Simulation summary

Crystal  Space group  Theory  Remark  Result  observed
monoclinic Ca₂SiO₄ (dicalcium silicate)  P2₁/m  GGA-PBEsol  without LO-TO splitting  highest-frequency Γ mode without LO–TO splitting 949 cm-1  -
3R-niobium diselenide  -  r2SCAN+D3(BJ)  -  mean atomic volume 22.0 A^3/atom  volume 21.62 Å³/atom (diffraction)